[TASK] (001) K2IrCl2Br4 surface [C2/m], 5.8-Å-thick slab: density of states N(E) averaged over approximately E_F ± 0.2 eV = 0.620 states/eV per atom, spin polarization near E_F = -97.99 %, maximum atom-resolved spin moment = 0.657 μ_B
[DFT-LDA] (001) MgSnGe2O6 surface [C2/c], 10.7-Å-thick slab: calculated smallest direct gap = 2.723 eV
[SevenNet-l3i5 (machine-learned potential)] Sc2RhGa8 [Cmmm], neutral Ga vacancy (site 2 of 3), 33-atom cell, from the pure elements: energy of formation = 0.93 eV
[MVS] Ca2VIr3 [P63/mmc], neutral Ca vacancy, 36-atom cell: density of states N(E) averaged over approximately E_F ± 0.4 eV = 0.651 states/eV per atom
[DFT (r2SCAN)] Ba2As [Pnma], neutral V_Ba center (9-fold site), supercell size: 24 atoms: average displacement of first-nearest-neighbor atoms away from the defect site = -0.097 Å, maximum displacement of a host atom from its unrelaxed position = 0.656 Å
[DFT (r2SCAN)] FePt4 [I4/m], (100) surface, 12.2 Å film: surface energy γ = 2.28 J/m^2
[r²SCAN+SOC] Sc8C3Se4O [R-3m], S_Se center (site 1 of 2), substituted fraction x = 1/8: density of states N(E) averaged over approximately E_F ± 0.4 eV = 0.279 states/eV per atom
[hybrid DFT (HSE06)] CsC2O2 [C2/m], B_C center, substituted fraction x = 1/16 (remark: doubtful: it relaxed to a cell whose proportions differ from the given one's by over 8%): calculated maximum gap around the Fermi energy = 2.653 eV, calculated E_gap (HOMO-LUMO) = 1.459 eV, total spin moment per cell = 1 μ_B, maximum atom-resolved spin moment = 0.109 μ_B
[DFT (r2SCAN)] MoP2 [Cmc2_1], Li_Mo center, substituted fraction x = 1/12: substitutional energy = 2.27 eV
[WC] beta-Co: density of states N(E) averaged over approximately E_F ± 0.4 eV = 1.186 states/eV per atom, spin polarization near E_F = -55.12 %, maximum atom-resolved spin moment = 1.614 μ_B; vs measured: Co (cubic close-packed (fcc), nanocrystalline, Fm-3m): ordered moment = 1.8 μB (film, 21.6 nm, for Co, 300 K, SQUID magnetometry)
[DFT (r2SCAN)] Hf2Ti5N7 [R-3m]: density of states N(E) averaged over approximately E_F ± 0.4 eV = 0.388 states/eV per atom
[DFT (PBEsol)] Ca2AgIn [Fm-3m], Hg substituting for Ag, 1 in 8: density of states N(E) averaged over approximately E_F ± 0.4 eV = 0.615 states/eV per atom